Calculated properties

r²SCAN predicts that Pd₂AgH₂ (I4/mmm) has a volume of 10.8 A^3/atom. In the lab, Li3PO4 (Pmn21) shows a highest zone-centre phonon of 1093 cm⁻¹ (powder, infrared absorption). r²SCAN gives beta-Li₃PO₄ (remark: without LO-TO splitting) an ω_max(Γ) of 1054 1/cm. r²SCAN predicts that MoH2 (Fm-3m) has a volume of 7.1 A^3/atom. r2SCAN+rVV10 gives TeBr₂Cl₂ (I4̄2m) a ΔEf of -0.59 eV per atom. an optimally tuned hybrid (PBE-based, with a spin-orbit correction) predicts that Li₄ZnAs₂ (R3m) has an excess of the minimum direct energy gap over Eg as predicted by the optimally tuned hybrid of 0.00 eV. r²SCAN gives Li₅Ca (P6/mmm) a magnetic moment of 0.00 Bohr magnetons per atom. r²SCAN predicts that AgSnSbSe3 (Pmn21) has a volume of 30.1 A^3/atom. As measured, V2O5 (Pmmn) has a density of 3.36 g/cm³ (293 K) and a cohesive energy of 5.56 eV per atom. r2SCAN+rVV10 gives V2O5 (P21/m) a mass density of 3.34 g/cm3, a decomposition energy (negative if stable) of 48 meV atom⁻¹ and an E_coh of 5.90 eV per atom. r²SCAN predicts that TaOsSb (F4̄3m) has a mass density of 13.78 g/cm3 and an E_coh of 6.55 eV per atom. In experiments on ThHg2 (P63/mmc), the volume is 25.12 Å³/atom (diffraction). GGA-PBEsol predicts that ThHg2 (P6/mmm) has a volume of 24.1 A^3/atom. GGA-PBEsol predicts that YSc2B2N3 (Cmmm) has a mass density of 4.61 g/cm3 and a Fermi-level density of states of 0.20 per eV per atom. HSE gives ZnGa₂O₄ spinel a calculated E_gap of 4.46 eV.